* ordered Zn<sub>0.5</sub>Cd<sub>0.5</sub>Te [P-4m2, tetragonal], -1.5% strain applied along the [110] axis: DFT-r2SCAN volume 31.7 Å3/atom
* α-elemental boron: PET-OMAD-S (machine-learned potential) volume 7.2 Å3/atom; vs experiment: volume = 7.32 Å³/atom (diffraction)
* ordered Fe<sub>2</sub>Si<sub>1.5</sub>Ge<sub>1.5</sub> [C222, orthorhombic]: DFT-PBEsol volume 12.5 Å3/atom
* hafnium titanium nickel silicide (HfTiNi<sub>2</sub>Si<sub>2</sub>) [R3m, rhombohedral], (0001) biaxial strain, ε = -1%: MACE-MPA-0+D3(BJ) (machine-learned potential) volume 14.6 Å3/atom
* strontium silver arsenide (SrAg<sub>6</sub>As<sub>2</sub>) [P4/mmm, tetragonal], under an applied pressure of 3 GPa: PET-MAD-S 1.6 (machine-learned potential) volume 19.2 Å3/atom
* ordered In<sub>0.5</sub>Ga<sub>0.5</sub>Sb [R3m, rhombohedral]: DFT-r2SCAN volume 32.1 Å3/atom
* AsC<sub>2</sub>GeMn<sub>4</sub> [P-6m2, hexagonal]: HSEsol (remark: doubtful) volume 12.1 Å3/atom
* B2 YbZn [Pm-3m, cubic]: DFT-PBEsol volume 21.4 Å3/atom; vs experiment: volume = 23.90 Å³/atom (diffraction)